Computed values

formula	symmetry	system	method	mean atomic volume [Å^3/atom]	measured
hexagonal Co2AgAu	P-6m2	+1.5% uniaxial strain along [1-100]	EAM (force field)	14.3	-
trigonal HfNbAlC	P-3m1	P-3m1 order with 17% unlike pairs	PBE	15.6	-
monoclinic NiZrTa2O8	P2	-	PBE+U	11.9	-
MgZn2O3	C2/m	-0.75% biaxial strain in the (001) plane	rigid-ion Morse (force field)	9.1	-
trigonal NaGaOS	P3m1	-	PBE	18.0	-
MgGeO3	C2/m	-1% biaxial strain in the (001) plane	PBEsol	10.7	unstrained MgGeO3 (C2/c): volume 10.88 Å³/atom (293 K, diffraction)
BaCl2	P-62m	-	LDA	27.0	BaCl2 (Fm-3m): volume 32.95 Å³/atom (diffraction)
VW2	Fmmm	-1.6% biaxial strain in the (001) plane	RPBE	15.3	-